Computed values

At the DFT (LDA) level, SnGe [F-43m] (at 1.5 GPa) shows a calculated band-gap energy of 0.00 eV.

At the DFT-PBE level, Mg₂Cd₄ZnHgTe₈ [Imm2] (under biaxial strain of +2% in the (001) plane, other dimensions fixed) shows a calculated band-gap energy of 0.47 eV.

According to HSE06@PBE, Ga₂BAs₃ [Imm2] (biaxial ε_∥ = -2%, (010) plane) has a calculated band-gap energy of 1.00 eV.

According to DFT-HSE06, ilmenite-type MnSnO3 [R-3] (+3% biaxial strain in the (0001) plane, other dimensions held) (remark: doubtful: the step to a band edge, which was taken from another method's bands, may not hold here) has a calculated band-gap energy of 2.03 eV.

At the DFT-r2SCAN level, TaMoSe₂Te₂ [P6̄m2] shows a calculated band-gap energy of 0.00 eV.

At the DFT-PBEsol level, ZnS [P63/mmc] shows a calculated band-gap energy of 0.28 eV. Experiment gives ZnS (F-43m) a band gap of 3.7 eV (295 K, optical transmission).

According to LAK, Sb [Pm-3m] (at 3 GPa) has a calculated band-gap energy of 0.00 eV. Experimentally, Sb (amorphous) at ambient pressure has a band gap of 0.1 eV.

At the PBE0@PBE level, SiO2 [P6222] shows a calculated band-gap energy of 8.21 eV. Measurements on SiO2 (phase not stated) find a band gap of 9.0 eV (300 K).